Simulation summary

Ag2Al2SSe3 [C2], +2.4% uniaxial strain along [100]; HSE12; calculated smallest direct gap 2.799 eV
Nb4Ni4SiGe3 [I4mm], +1.5% uniaxial strain along [110]; HSE06; calculated band gap 0.00 eV
LaPt3Al2 [P6/mmm, no. 191]; PET-OMat-S (machine-learned potential); volume 18.5 Å³ per atom
HfSiC2 [P63mc, no. 186], at 7.5 gigapascals; PET-MAD-S 1.6 (machine-learned potential); volume 12.6 Å³ per atom
AgAlSnTe4 [I-4]; DD-RSH-CAM; calculated smallest direct gap 1.661 eV
SrMg2S3 [P-3m1, no. 164]; r2SCAN; formation energy -1.87 eV per atom
omega-phase niobium; HSEsol (remark: without LO-TO splitting); highest zone-center phonon frequency 208 cm⁻¹
zinc selenide [P3m1, no. 156]; PET-OMAD-S (machine-learned potential); mean lattice thermal conductivity at 300 K 12.90 W/(m K); lattice thermal conductivity across the c axis at 300 K 13.24 W/(m K); lattice thermal conductivity along the c axis at 300 K 12.22 W/(m K); mean lattice thermal conductivity at 300 K with a single isotope of each element 13.39 W/(m K) [lab value: ZnSe (F-43m): thermal conductivity = 0.19 W/(cm K), or 19 W/(m K) (300 K, lattice part); ZnSe (cubic, F-43m): thermal conductivity = 18 W/(m K) (single crystal); ZnSe (sphalerite, F-43m): thermal conductivity = 19 W/(m K)]
La3YS6 [P3m1, no. 156], ε_biax = -1% in the (11-20) plane; r2SCAN50; calculated smallest direct gap 5.495 eV
Ca3Mg4Ag2La3 [Imm2, no. 44]; r2SCAN; formation energy -0.15 eV per atom
Ni5Al3 [Im-3m, no. 229]; LDA; formation energy -0.57 eV per atom
Ni2Sn [Fd-3m]; HSE06; lowest optical phonon at the zone centre (negative if imaginary) -42.19 cm⁻¹
InAl2B2N5 [Imm2, no. 44]; optPBE-vdW (remark: doubtful); hole mass (harmonic mean over directions) 0.794 m_e
YSH [P-6m2, no. 187], ε_biax = -0.8% in the (11-20) plane; DD-r2SCANH; calculated band gap 2.78 eV
InGa3N4 [Amm2, no. 38], ε_biax = +2% in the (001) plane; PBEsol; energy relative to the unstrained cell 5.852 meV/atom; mean in-plane stress, positive in tension 3.986 GPa
In6WO12 [R-3, no. 148]; PBEsol; static dielectric constant 39.6
BaMgZnGa2 [F222]; WC; volume 23.1 Å³ per atom
Hg3ZnS2Te2 [Pmm2, no. 25]; r2SCAN+D3(BJ); volume 28.2 Å³ per atom
Ag3VTe4 [P-43m, no. 215]; M06; calculated band gap 1.89 eV
SnVAsO6 [P312, no. 149]; HSE06 (remark: not the ground state); shear modulus (Hill average) 113.3 GPa; Young's modulus (Hill average) 291.1 GPa; elastic constant C11 394.0 GPa; elastic constant C12 180.5 GPa; elastic constant C13 147.0 GPa; elastic constant C33 308.4 GPa
GaAl4Sb5 [I-4m2, no. 119]; PBEsol (remark: doubtful: two programs disagree under PBEsol); mean electronic relative permittivity 12.94
Al2ZnGeO6 [R3, no. 146], fixed Sc2ZnGeO6 cell; HISS+SOC; calculated band gap 5.58 eV
Mo2Si2C [P63/mmc, no. 194]; PBEsol; elastic constant C33 473.3 GPa; elastic constant C44 78.50 GPa; Poisson's ratio (Hill average) 0.335; longitudinal speed of sound in a polycrystal 6.813 km/s; transverse speed of sound in a polycrystal 3.391 km/s; elastic Debye temperature 474.1 K
YPb2 [Cmcm, no. 63]; r2SCAN; lattice constant a 4.522 Å; lattice constant b 16.82 Å; lattice constant c 4.496 Å; density 9.776 g/cm³; mean distance to the nearest neighbour 3.193 Å; shortest distance from Y to its first shell of neighbours 3.231 Å [lab value: a = 4.55, b = 16.46, c = 4.45 Å (diffraction, on the paper's own axes)]
YScO2H2 [P-4m2, no. 115]; MACE-MPA-0 (machine-learned potential); volume 10.9 Å³ per atom
Y4PSbBi2 [P2/m, no. 10]; r2SCAN+D3(BJ); formation energy -1.37 eV per atom
Al3InGa2As2P4 [C2]; HSE06; density 3.822 g/cm³; mean distance to the nearest neighbour 2.404 Å; lattice constant a 5.605 Å; lattice constant b 16.85 Å; lattice constant c 5.604 Å; β of the conventional cell 90.13 °
MgCaO2 [R-3m, no. 166], -2.4% biaxial strain parallel to (0001), zero out-of-plane strain; PBEsol; static dielectric constant 12.0
Sr2SSe [R-3m, no. 166]; PBEsol; energy relative to the P4/mmm structure -8.73 meV/atom
Mg4LaAl3 [P4/mmm, no. 123]; r2SCAN; density 2.729 g/cm³; mean distance to the nearest neighbour 2.817 Å; lattice constant a 4.599 Å; lattice constant c 9.122 Å; mean distance from the Al site to its first shell of neighbours 2.751 Å
HfSiCSn [P3m1, no. 156]; HISS; calculated band gap 0.00 eV
D023 Pd3In; r2SCAN+SOC; density of states within about 0.2 eV of the Fermi level 0.302 states/eV per atom